Calculated properties

compound, symmetry, system, experimental value, method, remark, IP [eV]
Ag1 Cu1 O2(010), P21/c, 6.5 Å film, -, rev-vdW-DF2, -, 5.45
Sc2 Se2 Te1(100), Immm, 3.9 Å film, -, r2SCAN meta-GGA, -, 5.61
Hg2 Se1 Te1(100), Pmn21, 4.5 Å film, -, HSE12, -, 5.80
F1 I2 La1, -, "bismuth-on-lanthanum substitution (Bi_La) in a sheet, 1 in 9", -, DFT-LDA, -, 6.67
Ac1 At3, -, "thin film exposing the (0001) face, about 12 Å thick", -, r2SCAN meta-GGA, -, 5.82
As1 Bi1 S3(001), Pnma, 19.5 Å film, -, DFT (PBEsol), -, 5.36
α-PbO2-type SnO2(110), Pbcn, 11.0 Å film, "SnO2 (rutile, P42/mnm): ionisation energy 8.5 eV", vdW-DF-cx, -, 7.26
Ba1 Ge2 In4(001), P42/mnm, 4.5 Å film, -, HSE06 hybrid DFT, -, 3.73
Cd4 S1 Se2 Te1(100), I-42m, 6.1 Å film, -, DFT (PBEsol), -, 5.89
Cd2 Te3 Zn1(010), Cc, 6.7 Å film, -, DFT (PBEsol), -, 5.26
Ag1 O6 V2(100), P-1, 10.4 Å film, -, r2SCAN meta-GGA, doubtful, 6.91
Bi1 Cu1 S2(11-20), R-3m, 10.4 Å film, -, DFT-LDA, -, 5.04
K2 Na1 Nb1 Se4(100), I-42m, 15.9 Å film, -, TPSS, "doubtful: the cells may differ in a second way, such as a distortion that only some of them made, so their differences needn't come from the stated change", 5.69
Ag2 Ge1 K2 S4(001), Fddd, 10.4 Å film, -, DFT-LDA, -, 5.17
Ga1 In1 O2(11-20), R-3m, 9.0 Å film, -, HISS, -, 4.49
Au1 Ba1 Ni1 P1(101), P4/nmm, 3.7 Å film, -, r2SCAN meta-GGA, -, 4.36
Hg3 S4 Sn1(100), I-42m, 15.0 Å film, -, DFT (PBEsol), -, 4.77
PbMn2Cl6, P-31m, "(11-20) surface, 9.7 Å film", -, SOGGA, -, 5.93
anatase HfO2(110), I41/amd, 5.6 Å film, -, HSE06@PBE, -, 7.93
O2 Zr1, -, "thin film exposing the (001) face, about 8 Å thick", -, DFT (PBEsol), -, 7.16
Cl1 Mn1 O3 Sr2(100), P4/nmm, 7.7 Å film, -, HISS, doubtful: this k-mesh is coarse for a metal, 5.45
Ga2PAs, -, "(010) film, about 14 Å thick ({11-20} on the underlying hexagonal axes), with N for the outermost As", -, PBEsol+D3, -, 4.41
O6 Pt1 Sr1 W1(11-20), P312, 10.5 Å film, -, DFT (PBEsol), "doubtful: a missing or small moment may come from starting with too little spin, or none", 5.59
F1 La2 N1 Se1(110), C2/m, 7.6 Å film, -, r2SCAN meta-GGA, "doubtful: the cells may differ in a second way, such as a distortion that only some of them made, so their differences needn't come from the stated change", 3.58